DFT results

We ran optPBE-vdW on a (100)-oriented surface of CuPtZr4 in I422 (13.3 Å thick film) and found that its mean density of states in a window of roughly ±0.2 eV centred on EF is 1.149 states/eV per atom. In the lab, bulk Ni3In (P63/mmc) shows a band gap of 0 eV (a metal, no gap). We ran HISS on the (311) surface of Ni3In in Pm-3m (4.4 Å film) and found that its computed electronic band gap is 0.00 eV. We ran r²SCAN+rVV10 on a Sn-for-Ti substitution (SnTi) in InNTi3 in Pm-3m (with 4.17% tin) (remark: doubtful: the moment doesn't fit the electron count, so bands are partly filled on this k-mesh) and found that its computed energy gap between occupied and unoccupied states is 0.000 eV. We ran r²SCAN+SOC on the neutral Cu interstitial (Cu_i) in ordered Ge2.5Si4.5C in Pmm2 (supercell size: 32 atoms, reference: pure elements) (remark: doubtful: it includes the strain energy of another functional's geometry) and found that its defect formation enthalpy ΔHf is 1.80 eV. When a (110)-oriented surface of trilithium niobate in Pmn21 (8.5 Å thick film) is calculated with mBEEF (remark: doubtful: it includes the strain energy of another functional's geometry), the surface formation energy is 0.50 J/m2. We ran HSE06+D3(BJ) on Sb substituting for Hf (site 2 of 2) in Hf2TaSnS8 in P3m1 (1 in 8) and found that its mean density of states in a window of roughly ±0.4 eV centred on EF is 0.166 states/eV per atom. We ran HSE06 on Cd4HgMgS6 in Cm and found that its computed largest gap near EF is 2.091 eV and its computed energy gap between occupied and unoccupied states is 2.091 eV. We ran TM on a neutral Te interstitial in Ti2SbTe2 in R-3m (35-atom cell, from the pure elements) (remark: doubtful: it includes the strain energy of another functional's geometry) and found that its defect formation enthalpy ΔHf is 1.49 eV.